Computed values

DFT (PBE) gives Sb at the Ge position (SbGe) in Ge1 Si1 (Pnma) (1 of 16 replaced) a cell parameter a of 6.553 Å, a lattice parameter b of 3.977 Å, a unit-cell parameter c of 6.883 Å, an avg. dopant–NN distance (4 neighbors) of 2.630 Å and an atomic volume change ΔΩ/Ω_0 of 1.714 %.

r2SCAN meta-GGA predicts that AlSb (aluminum antimonide) has a cell parameter a of 6.184 Å, a crystal density of 4.179 g/cc, a ⟨d_NN⟩ of 2.678 Å and an average nearest-neighbor distance around Al (CN = 4) of 2.678 Å. Measurements on it find a = 6.136 Å (zincblende, 298 K) and a density of 4.26 g/cm³ (300 K).

DFT (PBEsol) gives In2 N1 P1 (Pmc21) a cell parameter a of 3.829 Å, a lattice parameter b of 6.646 Å, a unit-cell parameter c of 6.265 Å, a crystal density of 5.719 g/cc, a ⟨d_NN⟩ of 2.266 Å and a minimum distance between any two atoms of 2.173 Å.

DFT (PBEsol) predicts that Nb (niobium) has a cell parameter a of 3.266 Å, a crystal density of 8.853 g/cc, a ⟨d_NN⟩ of 2.829 Å and a minimum distance between any two atoms of 2.829 Å. As measured, it has a = 3.29 Å (bcc, 298 K) and a density of 8.57 g/cm³ (bc cubic, 293 K).

DFT-LDA predicts that hexagonal magnesium diboride has a cell parameter a of 3.039 Å and a unit-cell parameter c of 3.463 Å. Measurements on it find a = 3.086, c = 3.524 Å (hexagonal AlB2-type, ceramic, X-ray diffraction).

r2SCAN meta-GGA predicts that Zn substituting for Au (site 2 of 3) in Au5CuSn6 (P-3m1) (6.67% Zn) has a cell parameter a of 4.330 Å, a unit-cell parameter c of 16.37 Å, an avg. dopant–NN distance (8 neighbors) of 2.798 Å and an atomic volume change ΔΩ/Ω_0 of -0.185 %.

DFT-LDA gives B at the Si position (BSi) in stishovite (silica) (P42/mnm) (1 of 8 replaced) a cell parameter a of 4.200 Å, a unit-cell parameter c of 2.647 Å, an avg. dopant–NN distance (6 neighbors) of 1.904 Å and an atomic volume change ΔΩ/Ω_0 of 0.816 %.

r2SCAN meta-GGA predicts that wolframite indium niobate has a cell parameter a of 4.862 Å, a lattice parameter b of 5.804 Å and a unit-cell parameter c of 5.158 Å. As measured, it has a = 4.836, b = 5.771, c = 5.144 Å (powder X-ray diffraction, on the paper's own axes).